Computed values

crystal  symmetry  system  expt.  method  remark  result
trigonal Na2ZrBr6  P-31m  -  -  r2SCAN+rVV10  -  density 3.87 g cm⁻³; energy above the convex hull of competing phases 29 meV per atom; crystal binding energy relative to isolated atoms 3.56 eV per atom
tetragonal BaNd2PtO5  P4/mbm  -  -  r2SCAN  without LO-TO splitting  highest-frequency Γ mode without LO–TO splitting 717 cm⁻¹
trigonal Pd3P2S8  P-3m1  -  -  r2SCAN+rVV10  -  density 3.57 g cm⁻³; energy above the convex hull of competing phases -43 meV per atom; crystal binding energy relative to isolated atoms 3.84 eV per atom
orthorhombic Be2ThB2O7  Pnma  -  -  HSE06  -  calculated minimum vertical gap between the valence and conduction bands 6.28 eV
monoclinic SbBr2  C2/m  -  -  r2SCAN+D4  -  ΔE_f -0.53 eV per atom
monoclinic Tl2Hg2ZnSe4  C2/c  -  -  r2SCAN+rVV10  -  mean atomic volume 26.6 Å³ per atom
orthorhombic HgSO4  Pmn2_1  temperature: 200  -  Boltzmann equation in PET-MAD, on a structure that the potential relaxed and DFT didn't  -  coherence fraction κ_C/κ_L at 200 K (MLIP, BTE) 19 %; 4-phonon scattering normalised by total scattering for heat-transporting modes at 200 K (phonon Boltzmann equation, MLFF) 23 %; phonon mean free path at 50% cumulative lattice thermal conductivity at 200 K (BTE, machine-learning potential) 4.3 nm
rhombohedral Mg3TeO6  R-3  -  -  HSE06, of the electrons alone, at long wavelengths  -  birefringence δ 0.013; index of refraction 1.737
monoclinic AgP2  P2_1/c  -  volume 18.76 Å³/atom (diffraction)  HSE06  -  mean atomic volume 19.0 Å³ per atom
tetragonal Li2Ca3C4  I4/mmm  -  -  r2SCAN  -  mean atomic volume 15.8 Å³ per atom
tetragonal Y3MgRu2  P4/mmm  -  -  r2SCAN  -  net spin moment 0.00 μB/atom
orthorhombic RbAuTe  Pmma  -  -  r2SCAN  -  density 6.12 g cm⁻³; crystal binding energy relative to isolated atoms 2.94 eV per atom
tetragonal SrAg2I4  I422  -  -  HSE06  -  calculated E_g 3.46 eV
rhombohedral Y6TeO12  R-3  -  -  r2SCAN  without LO-TO splitting  highest-frequency Γ mode without LO–TO splitting 702 cm⁻¹
Os2B3  P63/mmc  -  density 14.48 g/cm³ (hexagonal, theoretical density from lattice)  r2SCAN+rVV10  -  density 14.42 g cm⁻³; energy above the convex hull of competing phases -30 meV per atom; crystal binding energy relative to isolated atoms 7.49 eV per atom; density of states at the Fermi energy 0.16 per eV per atom
monoclinic Nd2Ti2O7  P2_1  -  -  the free ion's multiplets  -  free-ion μ_eff of the f ion at 300 K 3.7 μ_B
orthorhombic CaMgCd  Pnma  -  -  r2SCAN  -  density 3.61 g cm⁻³; energy above the convex hull of competing phases 11 meV per atom; crystal binding energy relative to isolated atoms 1.89 eV per atom; density of states at the Fermi energy 0.58 per eV per atom
cubic NbMo3Re4  Im-3m  -  -  r2SCAN  -  mean atomic volume 15.5 Å³ per atom
orthorhombic LiAlBr4  Cmcm  -  -  LDA  without LO-TO splitting  highest-frequency Γ mode without LO–TO splitting 431 cm⁻¹
orthorhombic SiTeO4  Pnma  -  -  HSE06  -  calculated E_g 5.02 eV
monoclinic Li3Ni5FeO9  C2/m  -  -  r2SCAN+U  -  density 5.39 g cm⁻³; energy above the convex hull of competing phases 23 meV per atom
ice XI (H2O)  -  -  H2O (ice, P63/mmc): optical gap 7.4 eV (ultraviolet absorption edge)  HSE06  -  calculated E_g 7.38 eV
monoclinic NbOCl2  C2  -  -  r2SCAN+D4  -  mean atomic volume 20.6 Å³ per atom
tetragonal ThCdGe  I4/mmm  -  -  r2SCAN  -  net spin moment 0.00 μB/atom